According to PBE0-1/3, K2FeGeTe4 [I-42m] has a mean atomic volume of 33.0 Å³/atom.

At the DFT (LDA) level, Fr2K2OBrCl [I4mm, #107] shows a mean atomic volume of 32.0 Å³/atom.

At the HISS level, Li2AlInSe4 [I-4, #82] shows a mean atomic volume of 24.4 Å³/atom.

According to r2SCAN+rVV10, Ir3Sn2Pb [R32] has a mean atomic volume of 19.7 Å³/atom.

According to DFT-r2SCAN, ZrSi7 [Fm-3m, #225] has a mean atomic volume of 15.0 Å³/atom.

At the DFT-PBEsol level, Ge3Sn11 [R3m, #160] shows a mean atomic volume of 32.2 Å³/atom.

At the CAM-B3LYP level, SnSi3 [Cm, #8] shows a mean atomic volume of 23.3 Å³/atom.

At the DFT-PBEsol level, Sr2CuZnO4 [P4/mmm, #123] (+1% biaxial strain in the (001) plane) shows a mean atomic volume of 15.8 Å³/atom.

At the DFT-HSE06 level, C49 HfSi2 [Cmcm] (+1% biaxial strain in the (010) plane) shows a mean atomic volume of 16.4 Å³/atom. Experiment gives unstrained HfSi2 (Cmcm) a volume of 16.23 Å³/atom (diffraction).

According to SevenNet-l3i5+D3(BJ) (machine-learned potential), argon [Pm-3n, #223] has a mean atomic volume of 36.0 Å³/atom.

According to DFT-HSE06, ZrNbSb [I4/mmm, #139] (-1% biaxial strain in the (100) plane) has a mean atomic volume of 20.8 Å³/atom.

According to DFT-HSE06, rhombohedral antimony [R-3m, #166] (-1.5% biaxial strain in the (10-10) plane) has a mean atomic volume of 30.6 Å³/atom. Measurements on unstrained Sb (R-3m) find a volume of 29.96 Å³/atom (4 K, diffraction).

At the DFT-r2SCAN level, anti-ThCr2Si2-type La2BiO2 (+1.6% biaxial strain in the (001) plane) shows a mean atomic volume of 24.2 Å³/atom.

According to MACE-MPA-0 (machine-learned potential), MgTa2C [R3m, #160] has a mean atomic volume of 15.5 Å³/atom.

According to DFT-PBEsol, MoRu [Pm-3m, #221] has a mean atomic volume of 14.6 Å³/atom.

At the DFT-PBEsol level, Sc3In3YN7 [R3m, #160] shows a mean atomic volume of 12.2 Å³/atom.

At the DFT-r2SCAN level, Pd9Al2In [Immm, #71] shows a mean atomic volume of 15.0 Å³/atom.

According to DFT (LDA), ScGe2GaSeS4 [Cm, #8] has a mean atomic volume of 19.7 Å³/atom.

At the SOGGA level, ScHfMo4 [F-43m, #216] shows a mean atomic volume of 17.5 Å³/atom.

According to DFT-r2SCAN, GaB2NP2 [P3m1, #156] has a mean atomic volume of 11.8 Å³/atom.

According to PET-OMAD-S (machine-learned potential), Sr4S3Se [Pm-3m, #221] has a mean atomic volume of 27.4 Å³/atom.

According to DFT-r2SCAN, Mg3HgS4 [P-43m] (at 1 GPa) has a mean atomic volume of 23.0 Å³/atom.

At the DFT-r2SCAN level, zinc-blende GaSb [F-43m] (-3% biaxial strain in the (110) plane) shows a mean atomic volume of 27.6 Å³/atom.

At the DFT-PBEsol level, lithium stannate [Cmmm, #65] shows a mean atomic volume of 10.4 Å³/atom.

According to DFT-PBEsol, CdHgZnS3 [P3m1, #156] has a mean atomic volume of 23.0 Å³/atom.

At the DFT (LDA) level, SrY2Al9 [R-3m] shows a mean atomic volume of 19.5 Å³/atom.

At the PET-OMAD-S+D3(BJ) (machine-learned potential) level, MgCdHg2Se4 [I-42m, #121] (-0.8% uniaxial strain along [100]) shows a mean atomic volume of 27.0 Å³/atom.

According to DFT-PBEsol, MgCdZn2Te4 [R3m, #160] has a mean atomic volume of 30.8 Å³/atom.

At the PET-OMat-S (machine-learned potential) level, Cd2HgS2Te [Imm2, #44] shows a mean atomic volume of 29.5 Å³/atom.

At the r2SCAN+D3(BJ) level, Cs2SrOsO6 [Fm-3m] shows a mean atomic volume of 16.7 Å³/atom.

At the DFT (LDA) level, MgYPdAg [F-43m, #216] shows a mean atomic volume of 18.7 Å³/atom.

According to HISS, PbSe2 [Pa-3] has a mean atomic volume of 31.2 Å³/atom.